Computed values

Calculations on HS2Sb (space group C2/m) (biaxial ε∥ = +2.4%, (010) plane) with DD-PBE0+SOC yield a calculated smallest direct gap of 2.249 eV.
Calculations on magnesium zinc oxide (Mg3ZnO4) (space group Pmm2) (at 8 GPa) with HSE06 yield a calculated smallest direct gap of 4.849 eV.
With DD-r2SCANH, we obtain for TlAuI2 (space group C2/m) (-0.5% uniaxial strain along [001]) a calculated smallest direct gap of 3.564 eV.
Calculations on Cd4S3SeTe2Zn2 (space group C2) (biaxial ε∥ = -1.5%, (001) plane) with AM05 yield a calculated smallest direct gap of 0.600 eV.
Calculations on SeTe2 (space group P1) (+1% biaxial strain in the (001) plane) with SCAN yield a calculated smallest direct gap of 0.825 eV.
Calculations on orthorhombic O5V2 (space group Pmmn) with r2SCAN+D3(BJ)-ATM yield a calculated smallest direct gap of 2.415 eV. Experiment gives it a smallest direct gap of 2.3 eV (powder, diffuse reflectance).
Calculations on potassium zinc antimonide (K4ZnSb2) (space group R-3m) with DD-RSH-CAM yield a calculated smallest direct gap of 2.011 eV.
Calculations on Cd8S6SeTe (space group R3m) (uniaxial [0001] strain of +2%, laterally clamped) with HSE06 yield a calculated smallest direct gap of 0.453 eV, an energy relative to the unstrained cell of 3.027 meV/atom and a uniaxial stress, positive in tension of 1.787 GPa.
With mBEEF, we obtain for rubidium cesium thorium oxide (Rb2Cs2ThO4) (space group C2/m) a calculated smallest direct gap of 2.456 eV.
Calculations on ScAuS2 (space group P3m1) with HSE06 yield a calculated smallest direct gap of 2.286 eV.
With DSH, we obtain for FrAu2CuSe2 (space group C2/m) a calculated smallest direct gap of 3.358 eV.
With r2SCAN, we obtain for kesterite Cu2S4SnZn (biaxial ε∥ = -1.2%, (001) plane) a calculated smallest direct gap of 0.537 eV.
Calculations on GeO6SrTe (space group P312) with evGW0@r2SCAN yield a calculated smallest direct gap of 6.541 eV.
With CAM-B3LYP, we obtain for TlInCl2F4 (space group C2/m) a calculated smallest direct gap of 5.505 eV.
Calculations on cesium potassium hydride (CsKH2) (space group R3m) with optB88-vdW yield a calculated smallest direct gap of 2.751 eV.
With HSE06+D3(BJ), we obtain for alpha-Bi2Te3 a calculated smallest direct gap of 0.851 eV. In experiments on it, the smallest direct gap is 0.18 eV.